r²SCAN gives monoclinic P3N5 (P2_1/c) a volume of 10.6 Å³/atom. In the lab, P3N5 (Imm2) shows a volume of 9.25 Å³/atom (diffraction).
r2SCAN+rVV10 predicts that hexagonal V2O5 (P-62m) has a volume of 14.9 Å³/atom. In the lab, V2O5 (Pmmn) shows a volume of 12.80 Å³/atom (292 K, diffraction).
r2SCAN+U gives Mg2V2(PO4)2(OH)F (P-1) a volume of 11.9 Å³/atom.
r²SCAN predicts that monoclinic Ti2TaN2 (C2/m) has a volume of 11.5 Å³/atom.
HSE06 predicts that rhombohedral Sc3VO6 (R-3) has a volume of 11.4 Å³/atom.
r2SCAN+rVV10 predicts that MgRu3Sb3 (P2/m) has a volume of 17.8 Å³/atom.
r2SCAN+rVV10 gives rhombohedral GaSb2 (R-3m) a volume of 30.7 Å³/atom.
r2SCAN+rVV10 gives Bi2B9S9 (P-3m1) (no spin) a volume of 17.3 Å³/atom.
r2SCAN+rVV10 gives orthorhombic Mg3NiSb (Pbam) a volume of 20.1 Å³/atom.
r2SCAN+rVV10 predicts that ZrSnW2N6 (C2/c) has a volume of 14.7 Å³/atom.
r²SCAN predicts that trigonal SrYSnSb3 (P-3m1) has a volume of 32.4 Å³/atom.
r2SCAN+U gives monoclinic Co3F10 (P2_1) a volume of 12.2 Å³/atom.
r²SCAN gives Sc2WCoOs4B2 (P4/mmm) a volume of 13.9 Å³/atom.
r2SCAN+rVV10 gives monoclinic Y2Zn2Se5 (Cm) a volume of 25.8 Å³/atom.
r²SCAN gives monoclinic VMo2 (C2/m) a volume of 14.8 Å³/atom.
r²SCAN predicts that V2WMo (F-43m) has a volume of 14.5 Å³/atom.